- Co2Si (space group P63/mmc), at 8 GPa: PBEsol mean atomic volume 10.0 A^3/atom; vs experiment: Co2Si (Pnma) at ambient pressure: volume 10.89 Å³/atom (diffraction)
- In₂TeP (space group Imma): MACE-MPA-0 (machine-learned potential) (remark: without LO-TO splitting) top zone-centre optical mode 222 cm^-1
- SrBiSbO₆ (space group P312), at 20 GPa: PBEsol (remark: without LO-TO splitting) top zone-centre optical mode 716 cm^-1
- InBP₂ (space group R3m), -1.2% biaxial strain in the (0001) plane: PBE average DOS within approximately ±0.2 eV of the Fermi level 0.091 states/eV per atom, E_strain 2.809 meV/atom, mean in-plane stress σ∥ (positive = tensile) -1.737 GPa
- TaMoGe2Si2 (space group Amm2): PBE D_calc 8.791 g/cm^3, mean nearest-neighbor separation 2.693 Å, lattice parameter a 4.688 Å, b lattice parameter 4.694 Å, lattice constant c 8.211 Å, mean bond length between the Ta site and its 10 nearest neighbours 2.716 Å
- WMoO₄ (space group P6̄m2), -3% biaxial strain in the (0001) plane: PET-OMat-S+D3(BJ) (machine-learned potential) E_strain 49.98 meV/atom, mean in-plane stress σ∥ (positive = tensile) -23.70 GPa
- MgVPCl (space group P4/mmm): PBEsol (remark: doubtful: it includes the strain energy of another functional's geometry) E_f -0.46 eV per atom
- SiSn (space group Fm-3m): PET-MAD-S 1.6 (machine-learned potential) ΘD (elastic) 242.3 K
- RuCo₃Si₄ (space group R3): PBEsol mean atomic volume 11.2 A^3/atom
- PtTe (space group R3̄m), +1% uniaxial strain along [1-100]: PBE+D3(BJ) average DOS within approximately ±0.2 eV of the Fermi level 0.480 states/eV per atom, average Fermi velocity 8.210 10⁵ m/s, E_strain 0.543 meV/atom, σ (uniaxial, tension positive) 0.834 GPa
- akimotoite (MgSiO3) (space group R-3), -1% uniaxial strain along [0001]: r2SCAN+rVV10 mean atomic volume 8.6 A^3/atom; vs experiment: unstrained MgSiO3 (R-3): volume 8.75 Å³/atom (diffraction)
- HfSSe (space group P3m1), +1% biaxial strain in the (0001) plane: GW (G₀W₀@PBE) computed bandgap energy 1.45 eV
- CoAl₂ (space group Cmmm), at 5 GPa: PBE average DOS within approximately ±0.2 eV of the Fermi level 0.403 states/eV per atom
- In₂AuSb₃ (space group Imm2): PBEsol mean atomic volume 32.5 A^3/atom
- CdP₂SnS₆ (space group R3̄), R-3 order with 0% unlike pairs: rev-vdW-DF2 E_f -0.45 eV per atom
- α-Ti (space group P63/mmc), +0.75% uniaxial strain along [0001]: GFN1-xTB (tight binding) mean atomic volume 18.4 A^3/atom; vs experiment: unstrained Ti (P63/mmc): volume 17.64 Å³/atom (diffraction)
- H2CuSiO4 (space group Pm): MACE-MPA-0 (machine-learned potential) Hill-averaged shear modulus GH 56.03 GPa, Hill-averaged Young's modulus 135.2 GPa, Voigt-Reuss-Hill Poisson ratio ν_VRH 0.207, longitudinal acoustic velocity (polycrystalline average) 6.069 km s⁻¹, shear sound speed (polycrystalline) 3.691 km s⁻¹, ΘD (elastic) 608.1 K
- Ga5AlAs6 (space group Cm): PBE0@PBE computed bandgap energy 1.88 eV
- MgO, +2.4% biaxial strain in the (111) plane: PET-OMAD-S (machine-learned potential) mean atomic volume 9.8 A^3/atom; vs experiment: unstrained MgO (Fm-3m): volume 9.28 Å³/atom (77 K, diffraction)
- Cd₄Al₆O₁₂S (space group I4̄3m), -3% uniaxial strain along [111]: HSE06@PBE computed bandgap energy 4.24 eV
- alpha-MgCl₂, +2% biaxial strain in the (0001) plane: PBE+D3(BJ) min. optical phonon freq. at Γ (imag. as negative) 154.2 cm^-1, average high-frequency dielectric constant 2.844
- LiMgF3 (space group Pm-3m): SevenNet-l3i5 (machine-learned potential) Hill-averaged shear modulus GH 38.58 GPa, Hill-averaged Young's modulus 96.77 GPa, C11 137.9 GPa, C12 29.38 GPa, C44 30.63 GPa, Voigt-Reuss-Hill Poisson ratio ν_VRH 0.254
- monoclinic ZrO₂ (space group P2₁/c), +0.8% biaxial strain in the (010) plane: PBE0@PBE computed bandgap energy 6.36 eV; vs experiment: unstrained ZrO2 (P21/c): band gap 5.5 eV
- Pb₂FeCoO₆ (space group Fm3̄m), at 8 GPa: PET-OMat-S (machine-learned potential) mean atomic volume 11.1 A^3/atom